At the r2SCAN meta-GGA level, the magnesium scandium chromium sulfide MgScCrS4 (space group Imma, #74) shows a bulk modulus B of 80 GPa.
At the r2SCAN+rVV10 level, a (130)-oriented Nb3SiC surface (space group Cmcm, #63) shows an E_surf of 2.2 J/m^2.
According to r2SCAN+rVV10, Sc3N2S (space group P63/mmc, #194) has a formation enthalpy of -2.2 eV/atom.
According to r2SCAN meta-GGA, intermetallic VNi15Al4 (space group P4/mmm, #123) has a density ρ of 7.90 g/cm^3, an energy above the lowest-energy combination of other phases of 0 meV/atom, a cohesion energy of 4.84 eV/atom and an electronic density of states at the Fermi level N(EF) of 0.49 per eV per atom.
According to r2SCAN meta-GGA, the scandium gallium sulfide Sc4GaS3 (space group R-3m, #166) has a formation enthalpy of -1.7 eV/atom.
At the r2SCAN meta-GGA level, intermetallic Ca2Pd2Ga (space group C2/c, #15) shows a density ρ of 5.66 g/cm^3, an energy above the lowest-energy combination of other phases of -37 meV/atom, a cohesion energy of 3.84 eV/atom and an electronic density of states at the Fermi level N(EF) of 0.23 per eV per atom.
At the r2SCAN meta-GGA level, CuGaSeS (space group I212121, #24) shows a density ρ of 5.04 g/cm^3, an energy above the lowest-energy combination of other phases of 8 meV/atom and a cohesion energy of 3.69 eV/atom.
According to HSE06 with spin-orbit coupling, HgCdPCl (space group Pmma, #51) has a calculated Eg of 2.6 eV.
According to r2SCAN+U, the lithium cobalt gallium oxide Li3Co2GaO6 (space group P-3m1, #164) has a density ρ of 5.12 g/cm^3 and an energy above the lowest-energy combination of other phases of 19 meV/atom.
At the HSE06 with spin-orbit coupling, on the junction's k-mesh level, the gallium nitride GaN shows a calculated SOC-included band gap of the junction's host crystal of 3.19 eV.
At the HSE06 hybrid DFT level, Ruddlesden–Popper Sr3Sn2O7 (space group Cmc21, #36) (temperature: 300) shows a largest principal value of the lattice thermal conductivity tensor at room temperature (HSE06, phonon BTE) of 3.09 W m⁻¹ K⁻¹, a HSE06-BTE average κ_lat at room temperature with no isotope scattering of 2.77 W m⁻¹ K⁻¹, a four-phonon scattering fraction for heat-carrying phonons at room temperature (BTE, HSE06) of 11.7 %, a phonon MFP at 50% of cumulative κL at room temperature from the HSE06 Boltzmann transport equation of 32.6 nm, a lattice thermal conductivity along the a axis at room temperature from the Boltzmann transport equation with HSE06 of 2.41 W m⁻¹ K⁻¹ and a κ_lat along the b axis at room temperature from the phonon Boltzmann equation in HSE06 of 2.79 W m⁻¹ K⁻¹.
According to r2SCAN+rVV10, YPS (space group Pnma, #62) has a volume of 20 Å³ per atom.
At the r2SCAN+rVV10 level, the bismuth indium selenide Bi3InSe6 (space group R3m, #160) shows an elastic shear modulus of 16 GPa and an E of 41 GPa.
According to r2SCAN+rVV10, Hg3AsF6 (space group P-31m, #162) has a net magnetization of 0.0 μB per atom.
According to strained cells' stresses (r2SCAN+U), double perovskite Ba2ZnWO6 has a P-wave modulus M as provided to AMSET of 224 GPa.
According to r2SCAN meta-GGA, a (111)-oriented intermetallic TiTa2Mo surface (space group F-43m, #216) has an E_surf of 2.6 J/m^2.
At the HSE06 hybrid DFT level, the barium lead oxide Ba2PbO3 (space group P21/c, #14) shows a calculated minimum direct energy gap of 3.54 eV, a density ρ of 6.96 g/cm^3 and an energy above the lowest-energy combination of other phases of 11 meV/atom.
According to GGA-PBEsol, a (331)-oriented half-Heusler MgCuBi surface has an E_surf of 0.8 J/m^2.
According to r2SCAN meta-GGA, LiRhS2 (space group R-3m) has an elastic shear modulus of 35 GPa and an E of 91 GPa.
According to r2SCAN+rVV10, the (101) facet of palladium germanide PdGe2 (space group Pnnm, #58) has a WF of 4.7 eV.
According to r2SCAN meta-GGA, Ag2BeGeO4 (space group Pc, #7) has a volume of 12 Å³ per atom.
Experiment gives Rh (Fm-3m) a shear modulus of 153 GPa and a Young's modulus of 373 GPa (fcc). At the r2SCAN meta-GGA level, Rh (space group Fm-3m) shows an elastic shear modulus of 163 GPa and an E of 411 GPa.
According to r2SCAN meta-GGA, the (130) facet of barium palladium phosphide BaPd5P3 (space group Cmcm, #63) has a WF of 3.9 eV.
Experiment gives InS (Pnnm) a smallest direct gap of 2.58 eV (orthorhombic, single crystal, 10 K, optical absorption) and a density of 5.2 g/cm³ (orthorhombic, 298 K). At the HSE06+D3 level, orthorhombic InS shows a calculated minimum direct energy gap of 2.37 eV, a density ρ of 5.38 g/cm^3 and an energy above the lowest-energy combination of other phases of -37 meV/atom.
According to r2SCAN+rVV10, AsTeSe3 (space group P21/m, #11) has a formation enthalpy of 0.1 eV/atom.
According to r2SCAN, with independent particles, intermetallic PuFeAl (space group C2/m, #12) has a film extinction coefficient at 365 nm of 2.68 and a film RI at 365 nm of 2.39.
At the r2SCAN meta-GGA level, a (510)-oriented intermetallic VW2Mo2 surface (space group C2/m, #12) shows an E_surf of 3.2 J/m^2.
According to r2SCAN+rVV10, the yttrium bismuth selenide Y3Bi2Se (space group P-3m1, #164) has a net magnetization of 0.0 μB per atom.
At the r2SCAN meta-GGA level, the hafnium zirconium oxide HfZrO4 (space group P21, #4) shows a calculated Eg of 4.6 eV.
At the HSEsol level, Cu2HgSiSeS3 (space group Cm, #8) shows a net magnetization of 0.0 μB per atom.
According to B3LYP, MgBeSn2As4 (space group I-4) has a volume of 26 Å³ per atom.
According to r2SCANh, the calcium tin oxide Ca2SnO4 (space group Pbam, #55) has a net magnetization of 0.0 μB per atom.